With vdW-DF2, we obtain for MnFe2ZnN (space group P4/mmm) a DOS near EF (about ±0.4 eV) of 1.062 states/eV per atom, a spin polarisation of the electronic states near the Fermi level of -13.61 % and a largest single-site spin moment (m_max) of 2.482 μB. In the lab, undoped NiMoO4 (P2/c) shows a band gap of 1.7 eV (polycrystal, 295 K, optical reflectance edge). Calculations on Si substituting for Mo in wolframite-type NiMoO4 (space group P2/c) (1 in 4) with HSE06 (remark: not the ground state) yield a calculated widest band gap in the vicinity of the Fermi level of 1.106 eV, a calculated energy separation between the highest filled and lowest empty states of 0.772 eV, a net spin magnetic moment per cell of 6 μB and a largest single-site spin moment (m_max) of 1.698 μB. Calculations on a slab cut parallel to the (010) plane of CoPt3Ni3 (thickness ≈ 7 Å, indices referred to the ordered cell) with PBEsol yield a net magnetization of 0.73 μB per atom. Calculations on Ti4Cr2C3N3 (space group P3m1) with PBEsol yield a DOS near EF (about ±0.4 eV) of 0.416 states/eV per atom, a spin polarisation of the electronic states near the Fermi level of 25.04 % and a largest single-site spin moment (m_max) of 2.035 μB. With PBEsol+SOC, we obtain for a slab cut parallel to the (110) plane of GaN (t ≈ 8 Å, outermost Ga atoms replaced with In) a calculated E_gap of 0.00 eV. Calculations on a (001) slab of Ru2Ni (space group Cmcm) (slab thickness = 8.4 Å) with r²SCAN yield a WF of 5.11 eV. Calculations on KAg3ClF5 (space group Pm) with PBEsol yield a DOS near EF (about ±0.4 eV) of 0.425 states/eV per atom. Calculations on a neutral Se vacancy (next to 6 Pb) in MgPb5S2Se4 (space group P-1) (36-atom cell) with PBEsol yield a calculated widest band gap in the vicinity of the Fermi level of 0.231 eV and a calculated energy separation between the highest filled and lowest empty states of 0.231 eV. With HISS+SOC, we obtain for a (11-20) slab of SrRhO6I (space group P312) (slab thickness = 10.4 Å) an electron affinity χ of 4.23 eV. With PET-OMAD-S (machine-learned potential), we obtain for a (100) slab of BaAg2GaGe (space group P4/nmm) (slab thickness = 6.8 Å) a γ_surf of 0.73 J m-2. With r²SCAN+rVV10, we obtain for PdSeICl (space group P-1) an electron effective mass of 0.58 m0. With DSH, we obtain for a neutral I vacancy in Rb2ThCl2I4 (space group C2/m) (36-atom cell) a calculated widest band gap in the vicinity of the Fermi level of 3.318 eV, a calculated energy separation between the highest filled and lowest empty states of 2.079 eV, a net spin magnetic moment per cell of 1 μB and a largest single-site spin moment (m_max) of 0.283 μB. Calculations on a (100) slab of SrRhBi (space group P2_1/m) (slab thickness = 10.9 Å) with PBEsol yield a DOS near EF (about ±0.2 eV) of 0.433 states/eV per atom. With r²SCAN, we obtain for neutral Rh_Ge (5-fold site) in La2Rh4AlGe3 (space group P-4m2) (calculated in a cell of 30 atoms) a DOS near EF (about ±0.4 eV) of 0.577 states/eV per atom. Calculations on Ti3TaPt2Al6 (space group Imm2) with HISS yield a DOS near EF (about ±0.4 eV) of 0.387 states/eV per atom. Calculations on Co2NiPt7Pd2 (space group I4mm) with EAM (force field) yield an atomic volume of 13.9 Å3/atom.